First-principles data

Formula	Space group	Case	Method	Remark	Result	observed
W2SSe3	-	2D sheet, uniaxial strain εyy = +0.8%, y in-plane and ⊥ shortest lattice vector	HSE06@PBE	-	calculated smallest direct gap 2.011 eV	-
FePd4	R-3m	-	DFT-PBE	-	atomic volume 14.8 Å^3/atom	-
MgZn2Se3	Immm	-	revPBE	doubtful	DOS within ~0.2 eV of EF 0.071 states/eV per atom	-
2H-molybdenum(IV) telluride	P63/mmc	uniaxial [11-20] strain of +1%	rev-vdW-DF2	-	calculated band gap Eg 0.67 eV	unstrained MoTe2 (2H, P63/mmc): band gap = 0.88 eV (300 K, infrared measurement at ambient conditions)